First-principles data

Formula & Space group & System & Functional & Remark & Result & observed \\
\hline
Al3B5N8 & Cm & neutral Al vacancy (site 1 of 3), 32-atom cell, from the pure elements & PET-OMat-S (machine-learned potential) & - & formation enthalpy 6.8 eV & - \\
Tl$_3$Zn & Imm2 & - & GGA-PBEsol & - & formation energy per atom 0.1 eV atom⁻¹ & - \\
Nb$_2$CN & P3m1 & (11$\bar{2}$0)-oriented surface, film thickness 6.6 Å & vdW-DF-C09 & - & mean density of states in a window of roughly ±0.2 eV centred on E$_F$ 0.571 states/eV per atom & - \\
alpha-cristobalite GeO2 & P41212 & (001) surface, 14.4 Å film & MACE-MPA-0+D3(BJ) (machine-learned potential) & - & surface formation energy 1.5 J/m² & - \\
NbH & I4/mmm & (001)-oriented surface, film thickness 9.8 Å & GGA-PBE & - & E$_{vac}$ − E$_F$ 3.8 eV & - \\
Mo2SSe2Te & P3m1 & neutral Te-on-S antisite, under +1.6% of biaxial strain in the (0001) plane, 24-atom cell, from the pure elements & MACE-MPA-0+D3(BJ) (machine-learned potential) & - & formation enthalpy 0.9 eV & - \\
GaAlS3 & Cm & (010) surface, 7.2 Å film & GGA-PBEsol & - & electron affinity (EA) 4.2 eV & - \\
TaP2 & C2/m & (100) surface, 11.6 Å film & PET-OMat-S+D3(BJ) (machine-learned potential) & - & surface formation energy 2.7 J/m² & - \\
La$_4$HfZr$_2$O$_{12}$ & R$\bar{3}$ & - & GGA-PBEsol & - & formation energy per atom -3.6 eV atom⁻¹ & - \\
beta-GaS & - & - & optB86b-vdW & - & calculated electronic band gap 1.5 eV & band gap 2.5 eV \\
WNb3S7Se & P3m1 & neutral W-on-Nb antisite (site 3 of 3), 36-atom cell & GGA-PBE & doubtful & mean density of states in a window of roughly ±0.4 eV centred on E$_F$ 0.493 states/eV per atom & - \\
RhPtO4 & Cmmm & - & GGA-PBE & - & lowest optical-branch frequency at the BZ center (negative for an imaginary mode) -142.1 cm⁻¹ & - \\
Ca$_4$CTeI$_2$ & C2/m & - & SevenNet-l3i5 (machine-learned potential) & - & Voigt–Reuss–Hill shear modulus 13.27 GPa; Young's modulus E in the Hill approximation 33.02 GPa; Poisson's ratio ν$_H$ in the Hill approximation 0.244; longitudinal wave speed c$_L$ in a polycrystal 3.221 km/s; transverse acoustic velocity v$_T$ in polycrystalline form 1.874 km/s; Debye temperature Θ$_D$ from the average sound velocity 198.3 K & - \\
Fe$_3$Sn & Fm$\bar{3}$m & (110)-oriented surface, film thickness 8.4 Å & LDA & - & mean density of states in a window of roughly ±0.2 eV centred on E$_F$ 0.965 states/eV per atom; spin polarisation of the electronic states near the Fermi level -47.94 %; maximum spin magnetic moment on a single atom 2.639 μ_B & - \\
TiGeSi & C2/c & (001)-oriented surface, film thickness 4.4 Å & PW91 & doubtful: it includes the strain energy of another functional's geometry & surface formation energy 1.5 J/m² & - \\
O3-type NaCrS2 & R-3m & (11-20) surface, 5.3 Å film & r²SCAN & - & ionization energy 4.1 eV & - \\
Ga4Se3S & Cm & sheet, 1 layer & HSE06@PBE & - & calculated electronic band gap 3.0 eV & - \\
TaS$_2$ & R$\bar{3}$m & - & LDA & doubtful: it includes the strain energy of another functional's geometry & formation energy per atom -1.2 eV atom⁻¹ & TaS2 (phase not stated): formation enthalpy -84.6 kcal/mol (298 K) \\
Pt5InP & P4/mmm & Al substituting for In, 1 in 4 & GGA-PBEsol & - & mean density of states in a window of roughly ±0.4 eV centred on E$_F$ 0.256 states/eV per atom & - \\
ordered In$_{0.8}$Ga$_{0.2}$Bi & I$\bar{4}$m2 & - & WC & doubtful & mean density of states in a window of roughly ±0.2 eV centred on E$_F$ 0.130 states/eV per atom & - \\
Cu3Au-type Pt$_3$Mn & - & (111)-oriented surface, film thickness 4.5 Å & r²SCAN & - & E$_{vac}$ − E$_F$ 5.1 eV & - \\
TiSnS$_2$Se$_2$ & Pm & - & PBE+D3(BJ) & - & Fermi-level density of states 0.209 states/eV per atom; Voigt–Reuss–Hill shear modulus 18.15 GPa; Young's modulus E in the Hill approximation 46.07 GPa & - \\
LiBC$_5$ & Amm2 & (010)-oriented surface, film thickness 7.6 Å & RPBE & doubtful: it includes the strain energy of another functional's geometry & surface formation energy 3.0 J/m² & - \\
demicheleite-(Cl) (BiSCl) & - & - & PBE+D3(BJ) & - & cell volume per atom 25 Å³/atom & volume 25.79 Å³/atom (diffraction) \\